{"formula": "MnZn", "sg": "P4/mmm, #123", "case": "on the lattice of MnAl", "xc": "r2SCAN", "density of states N(E) averaged over approximately EF ± 0.2 eV [states/eV per atom]": 0.656, "average electron speed at the Fermi level [10⁵ m/s]": 4.212, "spin polarization ratio near the Fermi energy [%]": -49.85, "shear modulus (VRH average) [GPa]": 59.09, "E_VRH [GPa]": 125.8, "C11 [GPa]": 133.4}
{"formula": "Ag₄CuAuNb₂Te₈", "sg": "I4̄m2, #119", "xc": "PET-OMat-S (machine-learned potential)", "shear modulus (VRH average) [GPa]": 10.45, "E_VRH [GPa]": 26.81, "C11 [GPa]": 29.85, "C12 [GPa]": 16.14, "C13 [GPa]": 11.96, "C33 [GPa]": 47.16}
{"formula": "ScHfAl4", "sg": "F-43m", "xc": "r2SCAN", "formation energy [eV/atom]": -0.5}
{"formula": "YZnSn", "sg": "P6₃/mmc, #194", "xc": "HSE06", "remark": "doubtful: it includes the strain energy of another functional's geometry", "formation energy [eV/atom]": -0.6}
{"formula": "C4Br2F6Te", "sg": "C2/c", "case": "on the lattice of C4Cl2F6Te", "xc": "AM05", "electron effective mass m* [mₑ]": 3.19}
{"formula": "HfZrTiNi₄As₃P", "sg": "Pm, #6", "case": "-1% biaxial strain in the (001) plane", "xc": "PBEsol", "cell volume per atom [Å³ per atom]": 15}
{"formula": "VCr₂CoRh₄", "sg": "I4/mmm, #139", "xc": "r2SCAN", "remark": "doubtful", "magnetization M [Bohr magnetons per atom]": 0.2}
{"formula": "Ru₂Co₂Ni₃", "sg": "Cmmm, #65", "case": "on the lattice of Fe2Co2Ni3", "xc": "PBEsol+DMFT", "maximum long-time d-shell magnetic moment in the paramagnetic phase [μB]": 0.838, "largest instantaneous d-shell magnetic moment [μB]": 1.615, "QP mass enhancement": 1.977}
{"formula": "Al3S4", "sg": "Fd-3m", "xc": "r2SCAN", "cell volume per atom [Å³ per atom]": 18}
{"formula": "vacancy-ordered double perovskite Cs₂SnCl₆", "xc": "PET-MAD-S 1.6 (machine-learned potential)", "cell volume per atom [Å³ per atom]": 32, "experiment": "volume = 30.97 Å³/atom (diffraction)"}
{"formula": "Mg2SnCdSe4", "sg": "C2/m", "case": "+0.75% biaxial strain in the (010) plane", "xc": "PBEsol", "ΔE vs. the undeformed cell [meV/atom]": 0.816, "average of the two in-plane principal stresses (tension taken as positive) [GPa]": 0.832}
{"formula": "MgHg₂S₃", "sg": "Cm, #8", "case": "Cm order", "xc": "SevenNet-l3i5 (machine-learned potential)", "compression modulus [GPa]": 47}